{"formula": "La6IrP2Se3", "sg": "P-1, no. 2", "case": "La(i)^{0} center, 36-atom supercell", "xc": "vdW-DF-cx", "DOS within ~0.4 eV of EF [states/eV per atom]": 0.518}
{"formula": "Pd2CuSn", "sg": "P4/mmm, no. 123", "xc": "vdW-DF3-opt1", "remark": "doubtful: the average over energy may be far from the value at the Fermi level itself, and can even change the other way", "DOS within ~0.4 eV of EF [states/eV per atom]": 0.413}
{"formula": "ordered Al3Te3.5Se0.5", "sg": "Pm, no. 6", "xc": "rev-vdW-DF2", "DOS within ~0.4 eV of EF [states/eV per atom]": 0.210, "ΔH_mix relative to Al3Se4 (R-3m) and Al3Te4 (R-3m) [meV atom⁻¹]": 14.74}
{"formula": "InCoSb", "sg": "F-43m", "case": "Ni substituting for Co, 1 in 8", "xc": "GAM", "DOS within ~0.4 eV of EF [states/eV per atom]": 0.678}
{"formula": "Ti4MoC4N", "sg": "R-3m", "xc": "PBEsol", "DOS within ~0.4 eV of EF [states/eV per atom]": 0.331}
{"formula": "Pd3Ni5Ge4", "sg": "Pm, no. 6", "case": "Zn(Pd) center (site 1 of 3), 1/6 substitution", "xc": "HSEsol", "DOS within ~0.4 eV of EF [states/eV per atom]": 0.300}
{"formula": "YSb4Te7", "sg": "P-3m1", "xc": "vdW-DF3-opt2", "DOS within ~0.4 eV of EF [states/eV per atom]": 0.433}
{"formula": "Ba2ZnAl", "sg": "R3m, no. 160", "case": "Ga(Al) center, 1/7 substitution", "xc": "PBEsol", "DOS within ~0.4 eV of EF [states/eV per atom]": 1.112}
{"formula": "Co20Al3B6", "sg": "Fm-3m, no. 225", "expt.": "ordered moment = 0.6 μB (for Co, thermomagnetic measurement)", "xc": "r2SCAN", "DOS within ~0.4 eV of EF [states/eV per atom]": 0.875, "spin polarization near the Fermi level [%]": -52.77, "maximum local spin moment [μ_B]": 1.544}
{"formula": "Ti6C3N2", "sg": "C2/m, no. 12", "xc": "PBEsol", "DOS within ~0.4 eV of EF [states/eV per atom]": 0.351}
{"formula": "V2W3CN4", "sg": "Amm2, no. 38", "case": "P(N) center (site 3 of 4), 1/20 substitution", "xc": "r2SCAN", "DOS within ~0.4 eV of EF [states/eV per atom]": 0.373}
{"formula": "hcp rhodium", "xc": "r2SCAN", "DOS within ~0.4 eV of EF [states/eV per atom]": 1.618}